compound; space group; system; method; remark; result; measured
V2AlC MAX phase; -; neutral vacancy on the Al sublattice, Al-rich conditions; r2SCAN; -; formation energy 2.99 eV; -
Nb3GeC; #63; (130) slab; RPBE; -; RPBE adsorption energy of H -0.91 eV; -
ScNiB3; #63; -; r2SCAN; -; atomic volume 9.2 Å^3/atom; -
MgHfO3; #161; neutral vacancy on the O sublattice, O-rich conditions; r2SCAN; -; formation energy 7.25 eV; -
Ca2CdAs2; #8; -; r²SCAN+rVV10; -; "volumetric mass density 4.61 g/cm^3; signed distance to the hull of all other phases (positive above) -48 meV atom⁻¹; cohesive energy per atom 3.50 eV per atom"; -
Ba24Si7O36(PO4); I-4m2; -; r²SCAN0; -; computed band gap 0.00 eV; -
Mg2TaN3; #12; (10-1) slab; r2SCAN; -; adsorption energy of intact H2 (r²SCAN) -0.06 eV; -
Zr2MnFe3; #166; (0001) slab; r2SCAN; -; "r²SCAN adsorption energy of COOH -2.73 eV; r²SCAN adsorption energy of HCOO -3.55 eV; E_ads(COOH) − E_ads(HCOO) (r2SCAN) 0.825 eV"; -
Ti16ReC8As7; #187; -; r2SCAN; -; formation enthalpy -0.89 eV per atom; -
orthorhombic CeVO3; -; double counting: following, kelvin: 600; PBEsol+DMFT at 600 K with no 4f levels on trivalent Ce, paramagnetic; -; "DMFT gap in the paramagnetic phase 0.8 eV; largest long-lived local moment along one axis in paramagnetic DMFT 1.92 μ_B; largest equal-time local moment along one axis in DMFT 2.13 μ_B"; -
RbTlS4; P1; -; r²SCAN+rVV10; -; formation enthalpy -0.51 eV per atom; -
NdRhCl; #166; -; rev-vdW-DF2; 4f moments left out; magnetic moment 0.00 μB per atom; -
Zr3SnO8; #1; -; r2SCAN; -; "stabilisation energy of the self-trapped hole relative to the delocalised hole 0.67 eV; position of the hole polaron level relative to the valence band edge 1.76 eV"; -
SrIn2S4; #62; (100) slab; r²SCAN+rVV10; -; γ_surf 0.77 J/m²; -
CaSnTe2; #166; -; HSE06; -; "computed Eg (direct) 1.54 eV; computed electronic band gap Eg with SOC included 1.34 eV"; -
MnFe3Al2; #65; neutral vacancy on the Fe sublattice; r²SCAN with the RPA's correction; -; RPA-corrected iron vacancy formation energy 1.73 eV; -
HoCoGe; #62; -; r2SCAN; -; formation enthalpy -0.66 eV per atom; -
ScGaO3; P63cm; -; derived from a search for surface states (r²SCAN); -; bulk bandgap retention at the surface with a semilocal functional 93 %; -
YZrBi; #139; -; r²SCAN+rVV10; -; "maximum on-site magnetic moment 0.34 μ_B; saturation magnetisation μ_0M_s 0.00 T; unsigned degree of spin polarisation at EF 0.00 %; energy change from FM to the most stable non-FM ordering -7 meV per magnetic atom"; -
Sr8Ca15ZnSb16; #8; treated as non-magnetic; HSEsol; -; computed band gap 1.60 eV; -
S2O5F2; #114; -; r²SCAN+rVV10; -; atomic volume 13.9 Å^3/atom; volume = 14.55 Å³/atom (diffraction)
BaPb3O4; #190; (11-20) slab; r2SCAN; -; γ_surf 0.42 J/m²; -
Sc3SnN2; P63/mmc; (20-23) surface; r²SCAN+rVV10; -; γ_surf 1.77 J/m²; -
Ca3Al2P4; #15; -; r2SCAN; -; "volumetric mass density 2.48 g/cm^3; signed distance to the hull of all other phases (positive above) -35 meV atom⁻¹; cohesive energy per atom 4.20 eV per atom"; density = 2.474 g/cm³ (monoclinic, 200 K, calculated from X-ray cell)
Ga2Al4O9; #165; -; PBEsol; -; "volumetric mass density 4.85 g/cm^3; signed distance to the hull of all other phases (positive above) 10 meV atom⁻¹"; -
Ti2Co3Sn2; R3m; -; r2SCAN; -; "shear modulus μ 72 GPa; E-modulus 186 GPa"; -
La8Pt17Sb14; #108; (101) slab; RPBE; -; RPBE adsorption energy of H -0.37 eV; -
Sr2V5O9; #123; -; PBEsol; -; formation enthalpy -2.61 eV per atom; -
Ag2CdSiTe2Se2; #1; -; r²SCAN+rVV10; -; "hydrogenic donor binding energy 19.9 meV; donor Bohr radius 34.7 Å; static dielectric constant for point-charge screening 10.5"; -
Nb4AlSnC2; P-6m2; (0001) surface; the study of adsorption in HSE06 (starting from r²SCAN's structures); -; Ead of O using HSE06 -2.68 eV; -
CuZn7Sn8As16; #82; -; HSEsol; -; computed band gap 0.00 eV; -
Sc3As2; Pnma; -; r2SCAN; -; bulk elastic modulus 91 GPa; -